Simulation summary

We ran r2SCAN+rVV10 on RbHgSeBr (C222_1, #20) and found that its conduction-band effective mass is 0.46 mₑ.

We ran r2SCAN+rVV10 on 3R-Lu2CCl2 and found that its conduction-band effective mass is 0.51 mₑ.

When Sr2GaNbO6 (I4/m, #87) is calculated with DFT (r2SCAN), the conduction-band effective mass is 1.89 mₑ.

When ZnBe2Se3 (Imm2) is calculated with DFT (r2SCAN), the conduction-band effective mass is 0.39 mₑ.

Measurements on Ag2Se (P212121) find an electron mass of 0.12 m_e. When Ag2Se (Cmcm, #63) is calculated with DFT (r2SCAN), the conduction-band effective mass is 0.33 mₑ.

Experiment gives GaN (P63mc) an electron mass of 0.22 m_e (300 K, experimental literature value). We ran DFT (r2SCAN) on GaN and found that its conduction-band effective mass is 0.19 mₑ.

We ran DFT (r2SCAN) on Cu3TaTe4 (P-43m, #215) and found that its conduction-band effective mass is 1.06 mₑ.

We ran r2SCAN+rVV10 on TiGeTe6 (C2/m, #12) and found that its conduction-band effective mass is 0.29 mₑ.

We ran HSE06 with spin-orbit coupling where it matters on SrMg2Sb2 (P-3m1) and found that its conduction-band effective mass is 0.31 mₑ.

We ran r2SCAN+rVV10 on Mn3GeS4 (Pm-3m, #221) and found that its conduction-band effective mass is 0.21 mₑ.

When Cs2YInH6 (Fm-3m, #225) is calculated with DFT (r2SCAN), the conduction-band effective mass is 0.72 mₑ.

When B-V2O5 (C2/c) is calculated with DFT (r2SCAN), the conduction-band effective mass is 1.45 mₑ.

When NaMnSb (P4/nmm, #129) is calculated with DFT (r2SCAN), the conduction-band effective mass is 1.17 mₑ.

We ran DFT (r2SCAN) on NiCr2Se2S2 (C2/m, #12) and found that its conduction-band effective mass is 1.31 mₑ.

When chalcopyrite AgGaS2 (I-42d) is calculated with DFT (r2SCAN), the conduction-band effective mass is 0.19 mₑ.

When Rb2ZrO3 (Cmc2_1, #36) is calculated with DFT (r2SCAN), the conduction-band effective mass is 0.53 mₑ.